Cd$_8$SeTe$_7$ (Pmm2), in the Hg$_8$SeTe$_7$ lattice | PBEsol | calculated energy band gap: 0.5 eV
Pd$_3$InSn$_2$Sb$_6$ (R$\bar{3}$) | MACE-MPA-0 (machine-learned potential) (remark: without LO-TO splitting) | highest-frequency Γ mode without LO–TO splitting: 179 cm^-1
Ni$_3$AuSn$_2$Sb (Cm) | TM (remark: doubtful: it includes the strain energy of another functional's geometry) | formation energy: -0.2 eV atom⁻¹
Al$_6$Si$_5$ (R$\bar{3}$c) | HSE06 | effective mass of electrons: 0.24 mₑ
Zr$_2$SiC (P6$_3$/mmc) | r2SCAN | formation energy: -0.9 eV atom⁻¹
TiAuTl$_2$ (P4/mmm) | MACE-MPA-0 (machine-learned potential) | Hill shear modulus: 20.51 GPa | Young's modulus (Voigt–Reuss–Hill average): 55.94 GPa | elastic constant C$_{11}$: 89.70 GPa | elastic constant C$_{12}$: 53.67 GPa | elastic constant C$_{13}$: 59.86 GPa | elastic constant C$_{33}$: 92.20 GPa
Bi3O4Br (P4/mmm) | r2SCAN | volume per atom: 18 Å3/atom; vs expt.: Bi3O4Br (Pnna): volume = 19.23 Å³/atom (diffraction)
Al$_4$W$_5$ (I4/mmm) | r2SCAN | N(E) within ~0.2 eV of E$_F$: 0.575 states/eV per atom
W$_2$GaC (P6$_3$/mmc) | r2SCAN | elastic constant C$_{33}$: 335.1 GPa | elastic constant C$_{44}$: 146.3 GPa | ν (Hill average): 0.306 | longitudinal acoustic velocity (polycrystalline average): 5.022 km s⁻¹ | transverse sound velocity v$_t$ of the polycrystalline aggregate: 2.652 km s⁻¹ | elastic Debye temperature θ$_D$: 373.2 K
CaSeO$_3$ (P2$_1$/c), -1.5% (010) biaxial strain | r2SCAN | volume per atom: 14 Å3/atom
RbZn$_4$P$_3$ (R$\bar{3}$m) | r2SCAN | unit-cell parameter a: 4.022 Å | c: 35.27 Å | mass density: 4.436 g cm⁻³ | average nearest-neighbour interatomic distance: 2.508 Å
CuSnCl3 (Pm) | PBEsol | mass density: 3.610 g cm⁻³ | average nearest-neighbour interatomic distance: 2.352 Å | unit-cell parameter a: 5.759 Å | b: 3.999 Å | c: 5.908 Å | angle β between the conventional lattice vectors a and c: 102.6 degrees
C10H8N2S2 (P21/c), at 0.5 GPa | HSE06+D3 | calculated energy band gap: 3.7 eV
PI5 (P4/nmm), at 2 GPa | BEEF-vdW | volume per atom: 38 Å3/atom
CaMg3Hf4Co6 (Pm) | HSE06 | formation energy: 0.3 eV atom⁻¹
La8AsP3Sb4 (I4/mmm) | WC (remark: doubtful: it includes the strain energy of another functional's geometry) | formation energy: -1.3 eV atom⁻¹